Computed values

According to r2SCAN, hcp nickel (P6_3/mmc) has a density of 9.249 g/cm³, a mean distance to the nearest neighbour of 2.443 Å, a lattice constant a of 2.443 Å, a lattice constant c of 4.077 Å and a mean distance from the Ni site to its 12 nearest neighbours of 2.461 Å. Measurements on Ni (P63/mmc) find a = 2.495, c = 4.088 Å (α, hcp, 298 K). Measurements on Ni (cubic, Fm-3m) find a density of 8.9 g/cm³ (293 K).
According to PET-MAD-S 1.6 (machine-learned potential), Ba2Br5 (Ibam) has a bulk modulus of 28 GPa.
At the r2SCAN level, Ca6Mg3AgAu2 (Cmmm) shows a longitudinal speed of sound in a polycrystal of 3.665 km/s, a transverse speed of sound in a polycrystal of 1.994 km/s and an elastic Debye temperature of 219.7 K.
At the r2SCAN level, Sr2Ru4Si3Ge (Amm2) (pressure: 5 GPa) shows a density of states within about 0.2 eV of the Fermi level of 0.347 states/eV per atom.
According to rSCAN, NaKTe (F-43m) has a volume of 39.4 Å³/atom. Experimentally, NaKTe (Pnma) has a volume of 33.78 Å³/atom (diffraction).
At the PBEsol+DMFT level, YNbN2 (P6_3/mmc) shows a largest lasting moment of a d shell in the paramagnet of 0.036 μB and a largest instantaneous moment of a d shell of 1.581 μB.
At the HSE06 level, MgYZn2Ga (I-4m2) (at the lattice parameters of MgYZn2Pb) shows a density of states within about 0.2 eV of the Fermi level of 0.456 states/eV per atom.
At the r2SCAN+D3(BJ) level, HfZrSe2Te2 (P-3m1) (biaxially strained by -1% in the (0001) plane) shows a strain normal to the (0001) plane of 0.446 %.